DFT results

* rhombohedral O₃SbSc (R3m): DFT (LDA) (remark: doubtful: it includes the strain energy of another functional's geometry) formation energy per atom -2.56 eV atom⁻¹
* rhombohedral B₃Co₁₇Sc₂ (R3̄m): DFT-PBE maximum local spin moment 1.680 μ_B
* cubic BZO (Pm3̄m), -0.8% uniaxial strain along [110]: HSE06@PBE theoretical direct gap Eg,dir 5.231 eV; vs experimental value: unstrained BaZrO3 (cubic perovskite, Pm-3m): smallest direct gap = 4.89 eV (UV-visible transmittance)
* rhombohedral GeSn (R3̄m): MACE-MPA-0 (machine-learned potential) elastic stiffness constant C44 15.42 GPa
* defect chalcopyrite zinc aluminum selenide: DFT-PBE elastic stiffness constant C33 60.73 GPa, elastic stiffness constant C44 33.56 GPa, isotropic Poisson ratio (VRH) 0.238, longitudinal sound speed in the polycrystalline material 4.116 km/s, transverse elastic wave velocity in the polycrystal 2.412 km/s, θD from the mean sound velocity 272.8 K
* trigonal C₄GeSi₄Sn (P3m1), +1.5% biaxial strain in the (0001) plane: rev-vdW-DF2 (remark: doubtful) DOS near EF (about ±0.2 eV) 0.201 states/eV per atom
* tetragonal BiLi (P4/mmm), at 2 GPa: DFT-PBEsol cell length a 3.301 Å, lattice parameter c 4.039 Å, density 8.145 g cm⁻³, nearest-neighbor distance averaged over all atoms 3.087 Å, shortest center-to-vertex distance in the Li coordination polyhedron 3.087 Å, longest Li–X distance (X = first-shell neighbor) 3.301 Å; vs experimental value: BiLi (tetragonal, P4/mmm) at ambient pressure: density = 7.43 g/cm³ (X-ray); BiLi (α, P4/mmm) at ambient pressure: a = 3.37, c = 4.26 Å
* chalcopyrite silver aluminium selenide, at 3 GPa: DFT-PBE cell volume per atom 24.0 Å³ per atom; vs experimental value: AgAlSe2 (I-42d) at ambient pressure: volume = 23.83 Å³/atom (diffraction)